Calculations on triclinic K2PrSbS4 (space group P-1) with r2SCAN+rVV10 (remark: 4f moments left out) yield a magnetic moment of 0.00 μB/atom.
Calculations on orthorhombic PdPt2P6 (space group Pbca) with r2SCAN+rVV10 yield a shear elastic modulus of 123 GPa and an E of 301 GPa.
Calculations on the tetragonal Pd5Zn2 (001) surface (space group I4/mmm) with DFT-LDA yield a work function Φ of 5.35 eV.
With r2SCAN+U, we obtain for rhombohedral iron(IV) fluoride (space group R-3c) a volume per atom of 12.5 Å³ per atom.
With HSE, we obtain for rhombohedral InSnGeAs (space group R3m) (remark: without spin-orbit coupling) a calculated energy gap of 0.16 eV.
With r2SCANh, we obtain for monoclinic AgZnF5 (space group C2/c) a calculated energy gap of 1.84 eV.
With r2SCANh, we obtain for rhombohedral AcAuO2 (space group R-3m) a volume per atom of 21.1 Å³ per atom.
Calculations on Sr2CaP2 (space group Cmc21) with r2SCAN+rVV10 yield an E_form of -1.29 eV atom⁻¹.
Calculations on MgGa2SiP4 (space group I-42m) (temperature: 300) with r2SCAN+rVV10 yield a maximum directional lattice thermal conductivity at room temperature from the Boltzmann transport equation with r2SCAN of 31.34 W/(m K), an isotopically pure average lattice thermal conductivity at room temperature (r2SCAN, BTE) of 30.58 W/(m K), a four-phonon scattering rate of heat-carrying phonons normalized to their total rate at room temperature (Boltzmann equation, r2SCAN functional) of 6.0 %, a r2SCAN BTE mean free path Λ_50 at 50% thermal conductivity accumulation at room temperature of 315.5 nm, an aa component of the lattice thermal conductivity tensor at room temperature (BTE with r2SCAN force constants) of 31.34 W/(m K) and a component of the lattice thermal conductivity tensor along b at room temperature (DFT-r2SCAN, BTE) of 31.34 W/(m K).
Calculations on rhombohedral Y14N9S5 (space group R-3m) with r²SCAN yield a hyperbolic bandwidth of 0.36 eV, a metric chroma (C*) of 31, a CIELAB L* of 39, an a* (+ red, − green) of 30, a b* color value (+ yellow, − blue) of -3 and a minimum principal-axis plasma energy ħω_p,min of 1.86 eV.
In experiments on La2ZrS5 (Pnma), the volume is 21.71 Å³/atom (100 K, diffraction). With r2SCAN+rVV10, we obtain for La2ZrS5 (space group Pnma) a volume per atom of 21.9 Å³ per atom.
Calculations on monoclinic BaLaMgTaO6 (space group C2/m) with HSE yield a calculated lowest direct bandgap of 5.73 eV.
As measured, AgBiSe2 (P-3m1) has a band gap of 0.6 eV (at an unstated temperature). Calculations on AgBiSe2 (space group Fd-3m) with HSE yield a calculated energy gap of 1.04 eV.
Calculations on tetragonal CuBe2BS4 (space group I-42m) with r2SCAN+rVV10 yield a calculated energy gap of 2.56 eV.
Calculations on monoclinic Cs2RbGaOS2 (space group P2_1/c) with r²SCAN yield a r2SCAN high-frequency relative permittivity of 3.36.
Calculations on rhombohedral PdSi12As6 (space group R-3) with r²SCAN yield a shear elastic modulus of 30 GPa and an E of 78 GPa.